DFT results

Formula, Symmetry, System, Method, Remark, Theoretical smallest direct gap [eV], observed
InAlO3, Imma, -, HSE06@PBE, -, 3.272, -
AlBN₂, "P3m1, no. 156", -, DFT-LDA, -, 5.148, -
NaLiAs₂Se₄, "Cm, no. 8", -, HSE06 hybrid DFT, -, 0.933, -
HfZr₂SiO₈, "Cmm2, no. 35", -, HSEsol, -, 4.055, -
InGaAlP₃, "Imm2, no. 44", "under biaxial strain of +3% in the (001) plane, other dimensions fixed", GLLB-SC, -, 1.983, -
Mg₂H₂O₃, -, two-dimensional structure, HSE06@PBE, -, 4.229, -
KHfAsCl₂, "P-6m2, no. 187", -, GW (G0W0@PBE), -, 2.004, -
rock-salt YbSe, Fm-3m, +1% biaxial strain in the (001) plane, TPSS, 4f levels left out, 2.847, -
W₂Mo₂Se₇Te, "Cm, no. 8", -, optB88-vdW, -, 1.187, -
Cd₄HgS₅, "I-4m2, no. 119", -, PBE+D3(BJ), -, 0.645, -
Mg6CdZnO8, C2/m, +2.25% uniaxial strain along [100], vdW-DF, -, 2.445, -
WMoSe₂Te₂, "P3m1, no. 156", "-2.4% strain along [1-100], no Poisson relaxation", BLYP, -, 1.271, -
SnSiO₄, "Cmmm, no. 65", under biaxial strain of -0.5% in the (010) plane, GW (G0W0@LDA), -, 4.441, -
CdI2-type MgI2, P-3m1, +0.8% biaxial strain in the (0001) plane, GW (G0W0@PBE), -, 5.310, -
hafnium silicate, "I-4m2, no. 119", under biaxial strain of +1.5% in the (001) plane, HSE06@PBE, -, 5.960, -
Pb₄GeSeTe₄, "R3m, no. 160", -, PW91, -, 0.808, -
GaAlN2, P3m1, -1% biaxial strain in the (0001) plane, GW (G0W0@PBE), -, 4.176, -
NaH₆SeO₆F, "R3, no. 146", in the NaH₆TeO₆F lattice, HSEsol, -, 5.212, -
SiGeO₄, "I4₁md, no. 109", -, revTPSS, -, 3.371, -
WSSe, -, sheet, HSE06 hybrid DFT, -, 2.174, -
CdZnTe₂, "R3m, no. 160", -, GGA-PBEsol, -, 0.743, -
ilmenite-type zinc metastannate, -, -, revPBE, -, 1.644, "optical gap 3.7 eV (at an unstated temperature, by optical absorption)"
Sr2ZrPbO6, Fm-3m, -, HSE06@PBE, -, 4.576, -
Ge₂BiSbTe₅, "P3m1, no. 156", -, HSEsol, -, 0.684, -
gallium selenide, -, "two-dimensional structure, uniaxially strained in-plane by +1.5%, normal to a shortest lattice vector", HSE06@PBE, -, 2.525, -
delafossite copper aluminum oxide, "R-3m, no. 166", -, HSEsol, -, 3.902, -
Al8Te4Se3S, P3m1, -2.4% biaxial strain in the (0001) plane, HSE06@PBE, -, 2.052, -
Cd₃Hg₃S₅Se, "P3m1, no. 156", -, r2SCAN meta-GGA, -, 0.344, -
AlB7P8, Imm2, -, DFT-LDA, doubtful: the gap is so narrow that the bands may be crossed or inverted, 0.450, -
Sc₃InN₄, "Cmmm, no. 65", -, GW (G0W0@PBE), -, 1.720, -
Al₂TaNbO₈, "Cm, no. 8", under biaxial strain of +1.5% in the (001) plane, HSE06@PBE, -, 5.813, -
lead bromide, "Pnma, no. 62", "+2% strain along [100], no Poisson relaxation", rev-vdW-DF2, -, 2.502, -